First-principles data

[HSE] TeO2 (tellurium(IV) oxide) (C2, no. 5), at a pressure of 6 GPa: calculated smallest valence-to-conduction band gap at the same k-point = 4.117 eV [experimental value: TeO2 (alpha-TeO2 (paratellurite), P41212) at ambient pressure: smallest direct gap = 3.79 eV (powder, diffuse reflectance spectroscopy)]
[r²SCAN+SOC] Na2Cd2SSe2 (C2/m): calculated smallest valence-to-conduction band gap at the same k-point = 1.664 eV
[rev-vdW-DF2] LaTaO4 (P4/nbm): calculated smallest valence-to-conduction band gap at the same k-point = 4.445 eV
[WC] SnSiO4 (Cmmm, no. 65), uniaxially strained by -1% along [001]: calculated smallest valence-to-conduction band gap at the same k-point = 2.175 eV